Computed values

Q: What does PBE give for a neutral missing Ta atom in LiNbO3-type lithium tantalate (40-atom cell)?
A: The net spin magnetization integrated over the cell is 5 Bohr magnetons and the maximum site-projected spin moment is 1.004 Bohr magnetons.

Q: What does PET-MAD-S 1.6 (machine-learned potential) give for a neutral missing Zr atom in CuZr₂Se₄ (I4₁/amd, No. 141) (28-atom cell, from the pure elements)?
A: The ΔEf is 3.36 eV.

Q: What does rev-vdW-DF2 give for a 2D sheet of ordered Ti₀.₅Zr₀.₅Te₂ (P2/m, No. 10) (1 layer)?
A: The mean NN distance is 2.811 Å, the vertical height h between the lowest and highest atoms is 3.614 Å, the cell length a is 3.815 Å and the lattice constant b is 6.675 Å.

Q: What does PBEsol give for a (110)-cut slab of PdRh (about 8 Å thick ({100} on the underlying cubic axes), with Fe for the outermost Pd)?
A: The magnetic moment is 1.09 μB per atom.

Q: What does PBE give for a neutral missing Pd atom in PdIrTi₂Si₄ (Pm, No. 6) (32-atom cell, from the pure elements)?
A: The ΔEf is 1.28 eV.

Task: estimate the HSE06@PBE result for a (001)-oriented surface of α-cristobalite silica (5.3 Å film).
Answer: calculated min. direct gap 5.281 eV
As measured, bulk SiO2 (P42/mnm) has an optical gap of 8.75 eV (single crystal, 290 K, optical absorption threshold).

Task: estimate the PBE result for FeCr₃Co₂O₈ (R-3m, No. 166) (remark: not the ground state).
Answer: E_form -1.49 eV atom⁻¹

Task: estimate the PBEsol result for a (001)-oriented surface of high-temperature barium germanate (12.8 Å film).
Answer: IP 5.30 eV

Task: estimate the PBE result for the (100) surface of ZrBrCl (P4/nmm) (4.6 Å film).
Answer: density of states N(E) averaged over approximately EF ± 0.2 eV 1.061 states/eV per atom

Task: estimate the r²SCAN result for a (100) film of HfO2 (about 12 Å thick, with Se for the outermost O).
Answer: IP 5.56 eV

Task: estimate the rSCAN result for a neutral C vacancy in BaC2N2S2 (C2/c) (28-atom cell).
Answer: net spin magnetization integrated over the cell 2 Bohr magnetons and maximum site-projected spin moment 0.740 Bohr magnetons

Q: What does PBE give for VZrHfN₃ (P3m1, No. 156) (remark: doubtful)?
A: The elastic stiffness constant C33 is 419.9 GPa, the elastic stiffness constant C44 is 183.3 GPa, the isotropic Poisson ratio (VRH) is 0.255, the longitudinal sound speed in the polycrystalline material is 7.059 km s⁻¹, the transverse sound velocity vt of the polycrystalline aggregate is 4.048 km s⁻¹ and the Debye characteristic temperature from elastic data is 603.6 K.

Q: What does PBEsol give for a (010)-oriented surface of ordered Cd₀.₂₅Zn₀.₇₅O (Cm, No. 8) (8.3 Å film)?
A: The mean NN distance is 1.951 Å, the height difference between the highest and lowest nuclei in the film is 7.026 Å and the minimum interatomic distance is 1.861 Å.

Task: estimate the r²SCAN result for a 2D sheet of 2H-molybdenum ditelluride (3 layers) (remark: doubtful).
Answer: directionally averaged hole effective mass (harmonic mean) 1.776 m0

Task: estimate the PBE result for P-site Si (next to 1 Ga and 3 In) in AlGaInP₃ (P3m1, No. 156) (1 in 12).
Answer: cell length a 3.984 Å, cell length c 9.909 Å, mean distance between the dopant and its 4 nearest neighbours 2.506 Å and volume change per atom 0.417 %

Q: What does r²SCAN give for ordered Ge₀.₂₅Sn₀.₅Si₀.₂₅O₂ (P2/m, No. 10)?
A: The me* is 0.26 m0.